Computed values

r²SCAN run on CoB (Pnma) finished: density = 7.666 g/cm³, mean distance to the nearest neighbour = 1.950 Å, lattice constant a = 5.113 Å, lattice constant b = 3.045 Å, lattice constant c = 3.882 Å, shortest distance from Co to another atom = 2.064 Å; vs measured: density = 7.25 g/cm³ (orthorhombic), a = 5.247, b = 3.045, c = 3.954 Å (Guinier powder XRD, on the paper's own axes)
HSE run on Hf4Au4InGa3 (P-43m) finished: density = 12.20 g/cm³, mean distance to the nearest neighbour = 2.707 Å, lattice constant a = 6.286 Å, mean distance from In to its 4 nearest neighbours = 2.766 Å, mean distance from Ga to its 4 nearest neighbours = 2.708 Å
r²SCAN run on ZnIn4Sb4S (R3m) finished: density = 5.348 g/cm³, mean distance to the nearest neighbour = 2.699 Å, lattice constant a = 4.537 Å, lattice constant c = 54.53 Å, mean distance from the Sb site to its 4 nearest neighbours = 2.792 Å
r²SCAN run on Nb10PbSi (C2/m) finished: density = 8.902 g/cm³, mean distance to the nearest neighbour = 2.821 Å, lattice constant a = 7.008 Å, lattice constant b = 9.154 Å, lattice constant c = 6.994 Å, β of the conventional cell = 104.5 °
r²SCAN run on HfTiMoCu (P4mm) finished: density = 9.813 g/cm³, mean distance to the nearest neighbour = 2.740 Å, lattice constant a = 3.253 Å, lattice constant c = 6.170 Å, mean distance from the Cu site to its 14 nearest neighbours = 2.962 Å
r²SCAN run on Na2Fe2OS2 (I4/mmm) finished: density = 3.509 g/cm³, mean distance to the nearest neighbour = 2.313 Å, lattice constant a = 4.005 Å, lattice constant c = 14.03 Å, mean distance from the S site to its 9 nearest neighbours = 2.789 Å; vs measured: a = 4.032, c = 14.077 Å (synchrotron X-ray and neutron powder diffraction)
r²SCAN run on Ti3InC (Cmmm) finished: density = 5.694 g/cm³, mean distance to the nearest neighbour = 2.266 Å, lattice constant a = 8.539 Å, lattice constant b = 11.84 Å, lattice constant c = 3.120 Å, mean distance from the C site to its 6 nearest neighbours = 2.110 Å
r²SCAN run on In6BAs7 (R3m) finished: density = 5.476 g/cm³, mean distance to the nearest neighbour = 2.524 Å, lattice constant a = 4.212 Å, lattice constant c = 72.48 Å, mean distance from the In site to its 4 nearest neighbours = 2.616 Å
r²SCAN run on La6BiAsO12 (R-3) finished: density = 6.266 g/cm³, mean distance to the nearest neighbour = 2.308 Å, lattice constant a = 10.33 Å, lattice constant c = 11.26 Å, mean distance from Bi to its 6 nearest neighbours = 2.392 Å, mean distance from As to its 6 nearest neighbours = 2.199 Å
HSE run on Lu2Sc2S3O4 (Amm2) finished: density = 6.032 g/cm³, mean distance to the nearest neighbour = 2.173 Å, lattice constant a = 7.953 Å, lattice constant b = 3.593 Å, lattice constant c = 11.56 Å, mean distance from Lu to its 4 nearest neighbours = 2.206 Å
r²SCAN run on Mg6Bi2N (Fm-3m) finished: density = 5.212 g/cm³, mean distance to the nearest neighbour = 2.410 Å, lattice constant a = 9.030 Å, mean distance from the Bi site to its 12 nearest neighbours = 3.193 Å
r²SCAN run on ScMg3 (P63/mmc) finished: density = 2.144 g/cm³, mean distance to the nearest neighbour = 3.151 Å, lattice constant a = 6.434 Å, lattice constant c = 5.093 Å, mean distance from the Mg site to its 12 nearest neighbours = 3.184 Å
r²SCAN run on ZnSnCl6 (R-3) finished: density = 3.551 g/cm³, mean distance to the nearest neighbour = 2.465 Å, lattice constant a = 6.181 Å, lattice constant c = 16.82 Å, mean distance from the Zn site to its 6 nearest neighbours = 2.472 Å
r²SCAN run on Sc3Zr (P4/mmm) finished: density = 3.838 g/cm³, mean distance to the nearest neighbour = 3.209 Å, lattice constant a = 3.246 Å, lattice constant c = 9.282 Å, mean distance from the Sc site to its 12 nearest neighbours = 3.274 Å
r²SCAN run on TlInTe2 (I-4m2) finished: density = 6.669 g/cm³, mean distance to the nearest neighbour = 3.029 Å, lattice constant a = 4.344 Å, lattice constant c = 15.16 Å, mean distance from the Tl site to its 8 nearest neighbours = 3.663 Å
r²SCAN run on MgCu3B (P63/mmc) finished: density = 6.324 g/cm³, mean distance to the nearest neighbour = 2.179 Å, lattice constant a = 5.604 Å, lattice constant c = 4.358 Å, mean distance from the Cu site to its 2 nearest neighbours = 2.066 Å
r²SCAN run on AgGa3P2Se2 (P-4m2) finished: density = 4.956 g/cm³, mean distance to the nearest neighbour = 2.416 Å, lattice constant a = 3.894 Å, lattice constant c = 11.86 Å, mean distance from the Ga site to its 4 nearest neighbours = 2.387 Å
r²SCAN run on NbWNiAl3 (R3m) finished: density = 8.132 g/cm³, mean distance to the nearest neighbour = 2.533 Å, mean distance from W to its 16 nearest neighbours = 2.929 Å, mean distance from Nb to its 16 nearest neighbours = 2.929 Å
HSE run on KYS2 (P-3m1) finished: density = 3.040 g/cm³, mean distance to the nearest neighbour = 2.880 Å, lattice constant a = 4.002 Å, lattice constant c = 7.567 Å, mean distance from the Y site to its 6 nearest neighbours = 2.759 Å
r²SCAN run on SrAgGe3 (I4mm) finished: density = 6.254 g/cm³, mean distance to the nearest neighbour = 2.770 Å, lattice constant a = 4.588 Å, lattice constant c = 10.43 Å, mean distance from the Ag site to its 5 nearest neighbours = 2.622 Å
r²SCAN run on La4O (Pm-3m), -1.6% (110) biaxial strain finished: density = 6.906 g/cm³, mean distance to the nearest neighbour = 2.783 Å, shortest distance from O to its first shell of neighbours = 2.558 Å, longest distance from O to its first shell of neighbours = 2.592 Å, strain normal to the (110) plane = 1.034 %
r²SCAN run on SrAgNiZn (R3m) finished: density = 6.023 g/cm³, mean distance to the nearest neighbour = 2.653 Å, lattice constant a = 4.390 Å, lattice constant c = 15.83 Å, mean distance from the Ag site to its 6 nearest neighbours = 2.565 Å
r2SCAN+D3(BJ) run on niobium dioxide (P63/mmc) finished: density = 5.628 g/cm³, mean distance to the nearest neighbour = 2.068 Å, lattice constant a = 3.004 Å, lattice constant c = 18.86 Å, mean distance from the O site to its 3 nearest neighbours = 2.068 Å; vs measured: NbO2 (I41/a): density = 5.9 g/cm³ (single crystal, 293 K)
HSE run on AlGaP2Te6Se2 (P1) finished: density = 4.610 g/cm³, mean distance to the nearest neighbour = 2.380 Å, lattice constant a = 6.587 Å, lattice constant b = 6.740 Å, lattice constant c = 8.854 Å, mean distance from Al to its 4 nearest neighbours = 2.582 Å
r²SCAN run on BaAu2Si2 (I4/mmm) finished: density = 9.167 g/cm³, mean distance to the nearest neighbour = 2.729 Å, lattice constant a = 4.559 Å, lattice constant c = 10.24 Å, mean distance from the Ba site to its 16 nearest neighbours = 3.440 Å
r²SCAN run on Cs2ThI4Br2 (C2/m) finished: density = 4.589 g/cm³, mean distance to the nearest neighbour = 3.150 Å, lattice constant a = 14.32 Å, lattice constant b = 8.550 Å, lattice constant c = 6.934 Å, β of the conventional cell = 96.59 °
r²SCAN run on magnesium orthogermanate (I-42d) finished: density = 3.635 g/cm³, mean distance to the nearest neighbour = 1.818 Å, lattice constant a = 7.095 Å, lattice constant c = 6.724 Å, mean distance from Ge to its 4 nearest neighbours = 1.759 Å; vs measured: Mg2GeO4 (olivine, Pnma): density = 4.029 g/cm³ (single crystal, 298 K)
r²SCAN run on PdRh2Pt (I-4m2) finished: density = 14.65 g/cm³, mean distance to the nearest neighbour = 2.729 Å, lattice constant a = 3.860 Å, lattice constant c = 7.723 Å, mean distance from the Pd site to its 12 nearest neighbours = 2.730 Å
r²SCAN run on TiWInC (P-6m2) finished: density = 10.20 g/cm³, mean distance to the nearest neighbour = 2.328 Å, lattice constant a = 3.093 Å, lattice constant c = 14.09 Å, mean distance from the W site to its 3 nearest neighbours = 2.133 Å
HSE run on Y2SnSe4 (C2/m) finished: density = 4.880 g/cm³, mean distance to the nearest neighbour = 2.844 Å, lattice constant a = 15.56 Å, lattice constant b = 4.140 Å, lattice constant c = 7.164 Å, β of the conventional cell = 115.5 °
r²SCAN run on Cu2ZnSnSe2S2 (Fmm2), 1/1 superlattice finished: density = 5.173 g/cm³, mean distance to the nearest neighbour = 2.352 Å, lattice constant a = 7.795 Å, lattice constant b = 7.878 Å, lattice constant c = 11.15 Å, mean distance from S to its 4 nearest neighbours = 2.350 Å
r²SCAN run on Ti2TaPd (P4/mmm) finished: density = 9.702 g/cm³, mean distance to the nearest neighbour = 2.765 Å, lattice constant a = 3.168 Å, lattice constant c = 6.533 Å, mean distance from the Ta site to its 8 nearest neighbours = 2.788 Å